DFT results

formula; symmetry; method; result; experiment
LiCaCd(BF4)F4; I-4m2, tetragonal; r2SCAN+U, scaled to measurement; Mn²⁺ luminescence energy from r2SCAN+U 2.12 eV; -
KAs; P212121; r2SCAN+rVV10; mean atomic volume 30.5 Å3/atom; volume = 34.11 Å³/atom (diffraction)